Formula, Symmetry, Case, Functional, Remark, Result, experiment
Sb2SeTe2, R3m, ε_biax = -0.8% in the (0001) plane, PBE+D4, -, volume 30 Å³ per atom, "unstrained Sb2SeTe2 (R-3m): volume = 30.32 Å³/atom (302 K, diffraction)"
CuNaSe, P4/nmm, under uniaxial strain of +2.4% in the [110] direction, PET-MAD-S 1.6 (machine-learned potential), without LO-TO splitting, highest zone-center phonon frequency 194 cm⁻¹, -